Calculated properties

| formula | space group | case | theory | remark | result | measured |
|---|---|---|---|---|---|---|
| anatase TiO2 | I41/amd | +3% shear strain between [110] and [001] | GGA-PBEsol | doubtful: the differences between the cells may be largely numerical noise or rounding | static dielectric constant ε_0 48.5 | unstrained TiO2 (anatase, I41/amd): static permittivity = 31 |
| In4Ga4SSe7 | P3m1 | - | HSE06@PBE | - | calculated electronic band gap 1.14 eV | - |
| Pt3Ge | Fm-3m | under 15 GPa pressure | rVV10 | - | D(E) averaged from about 0.2 eV below to about 0.2 eV above E_F 0.587 states/eV per atom; average v_F 6.336 10⁵ m/s | - |
| LiScTaS4 | P2/m | - | GGA-PBEsol | - | D_calc 4.656 g cm⁻³; nearest-neighbor distance averaged over all atoms 2.479 Å; lattice parameter a 6.078 Å; cell length b 3.472 Å; c lattice constant 6.365 Å; lattice angle β of the conventional cell 106.5 ° | - |
| GaInNSb | R3m | - | rev-vdW-DF2 | - | volume per atom 20.2 Å3/atom | - |
| Cd2VO4 | Fmmm | keeping the Cd2MnO4 lattice | GGA-PBE | doubtful | D(E) averaged from about 0.4 eV below to about 0.4 eV above E_F 0.395 states/eV per atom | - |
| B2NP | Pmm2 | - | LDA | - | calculated smallest direct gap 1.472 eV | - |
| CaSnSe2Te | - | sheet, on the lattice of PbSnSe2Te | optB86b-vdW | - | calculated electronic band gap 0.00 eV | - |
| 2H-TaS2 | - | under 6 GPa pressure | optB88-vdW | - | volume per atom 18.0 Å3/atom | TaS2 (P63/mmc) at ambient pressure: volume = 19.18 Å³/atom (diffraction) |
| In2GaAlS6 | R3 | - | GGA-PBE | - | volume per atom 20.4 Å3/atom | - |
| Lu2Zn17 | R-3m | - | PET-OMat-S (machine-learned potential) | - | formation enthalpy -0.21 eV/atom | - |
| Hf2CN | C2/m | R-3m ordering | r2SCAN+rVV10 | doubtful: it includes the strain energy of another functional's geometry | energy relative to the ordered C2/m structure -8.343 meV per atom | - |
| HfGeO4 | Cmmm | - | LDA | - | CBM effective mass 0.34 mₑ | - |
| GaAl2AsSb2 | Cm | - | WC | - | CBM effective mass 0.18 mₑ | - |
| Sn2ZrPbO6 | P4/mmm | - | HSE06@PBE | - | calculated smallest direct gap 2.476 eV | - |
| ordered SnHf0.5Zr0.5O3 | R3m | - | AM05 | - | direction-averaged hole mass m_h (harmonic mean) 0.897 mₑ | - |
| NbTi3Si4 | Pmmm | - | PET-MAD-S 1.6 (machine-learned potential) | - | volume per atom 14.8 Å3/atom | - |
| IrPtNi2Si4 | Pm | uniaxial strain ∥ [001]: +1%, transverse dimensions constant | MACE-MPA-0 (machine-learned potential) | - | strain energy 1.009 meV per atom; uniaxial stress (+ tensile, − compressive) 2.373 GPa | - |
| Ag2Cu2TeO6 | C2/m | - | PBEsol+U | - | calculated electronic band gap 0.89 eV | - |
| SnTiS2Se2 | - | sheet | LDA | - | D(E) averaged from about 0.2 eV below to about 0.2 eV above E_F 0.239 states/eV per atom | - |
| LiCa2V3O9 | C2 | - | r²SCAN | - | net magnetization 0.13 Bohr magnetons per atom | - |
| CoNiSi4 | R-3m | uniaxial strain ∥ [11-20]: +1.5%, transverse dimensions constant | GGA-PBE | - | nearest-neighbor distance averaged over all atoms 2.317 Å; shortest Ni–X distance (X in the first shell) 2.349 Å; distance from Ni to its farthest first-shell neighbor 2.375 Å | - |
| InNaO | P4/mmm | -1% equibiaxial strain in (001) | rev-vdW-DF2 | - | D(E) averaged from about 0.2 eV below to about 0.2 eV above E_F 0.228 states/eV per atom; average v_F 5.703 10⁵ m/s; strain energy 1.053 meV per atom; mean in-plane normal stress in the tension-positive convention -0.987 GPa | - |
| BiSb3Se3Te3 | R3m | -0.75% equibiaxial strain in (001) | r2SCAN+D3(BJ) | - | strain along the (001) plane normal 0.810 % | - |